We ran r2SCAN meta-GGA on Ti5Ir6Al (space group Immm) and found that its atomic volume is 15 A^3/atom. When double perovskite Ba2MnWO6 (space group Fm-3m) is calculated with r2SCAN meta-GGA (remark: not the ground state), the atomic volume is 14 A^3/atom. When anticotunnite Mg2Ge (+0.8% equibiaxial strain in (001)) is calculated with r2SCAN meta-GGA, the atomic volume is 20 A^3/atom. We ran r2SCAN meta-GGA on HfTi3Se8 (space group C2/m) and found that its atomic volume is 23 A^3/atom. We ran HSE06 hybrid DFT on ScTa2In4 (space group I4/mmm) and found that its atomic volume is 21 A^3/atom. We ran MACE-MPA-0 (machine-learned potential) on CrNi6P (space group P4/mmm) and found that its atomic volume is 11 A^3/atom. When GaSe2 (space group P1) is calculated with r2SCAN meta-GGA, the atomic volume is 26 A^3/atom. We ran PET-OMat-S (machine-learned potential) on Pt2AgAuGa4 (space group Pm) (+1% equibiaxial strain in (010)) and found that its atomic volume is 17 A^3/atom. When Hf4Ni3Zn (space group P4/mmm) is calculated with r2SCAN meta-GGA, the atomic volume is 16 A^3/atom. When MgPd4O8 (space group R-3m) is calculated with r2SCAN meta-GGA, the atomic volume is 12 A^3/atom. We ran r2SCAN+D3(BJ) on C6H4F8N2O6 (space group P-1) and found that its atomic volume is 11 A^3/atom. In experiments on it, the volume is 11.69 Å³/atom (293 K, diffraction). When NaAgI6 (space group P-1) (+1.5% biaxial strain in the (001) plane) is calculated with AM05 (remark: doubtful: it relaxed to a cell whose proportions differ from the given one's by over 8%), the atomic volume is 41 A^3/atom.